Simulation summary

scheelite GdVO4, temperature: 300, mass of: V, mass: 92.9 by Boltzmann equation in r²SCAN, with V's mass set to 92.9 => average phonon linewidth-to-frequency ratio at room temperature from the r2SCAN Boltzmann transport equation with the mass of one element modified 1.66 %, wave-like tunneling fraction of the lattice thermal conductivity at room temperature from the Boltzmann transport equation in r2SCAN with the mass of one element altered 4.68 %, r2SCAN BTE 4ph share of heat-carrying phonon scattering at room temperature with mass substitution on one element 3.0 %, mean free path Λ50 at which the normalized cumulative κ_lat reaches 0.5 (r²SCAN BTE, one element's mass modified, T = 300 K) 31.0 nm
Nb3N2 in R-3c by r2SCAN => ΔHf -1.13 eV per atom
Mg3MnTe4 in P-4m2 by r²SCAN+rVV10 => ΔHf -0.90 eV per atom
α-Sm in R-3m by r2SCAN => mean atomic volume 34.5 Å^3/atom; vs experimental value: volume = 33.12 Å³/atom (diffraction)
BiScO4 in I41md by r2SCAN => electronic contribution to the dielectric constant 5.56, wavenumber of the lowest optical phonon at the Γ point 81 cm^-1, highest Γ-point phonon frequency including LO–TO splitting 685 cm^-1, mean infrared-active phonon frequency 263 cm^-1
Cu3Ag2 in I4/mmm by r2SCAN => ρ 9.78 g cm⁻³, energy above the convex hull of competing phases 69 meV/atom, E_coh 3.42 eV per atom, D(EF) 0.28 per eV per atom
layered hexagonal MgMoN2, temperature: 300 by HSE06 => BTE-predicted c-direction phonon thermal conductivity κph at room temperature in HSE06 31.78 W/m·K
CaAlGeH in P63mc by HSE06 => calculated bandgap 0.92 eV
InNb3N4 in Pm-3m, wavelength: 633, thickness: 10 by PBEsol, for the best-conducting or the mean polarisation (remark: above a zero of ε1 at 2.87 eV that is too damped to count) => energy of the first plasmon for the polarisation of highest conductivity or averaged over polarisations 13.80 eV
KGaSb4(101) surface in Pnma by r2SCAN => specific surface energy 0.47 J/m²
Hf6NiTe2 in P-62m, (10-10) surface, no spin by r2SCAN => specific surface energy 1.31 J/m²
Pd2AuHg in Fm-3m by r2SCAN => net spin moment 0.00 μ_B/atom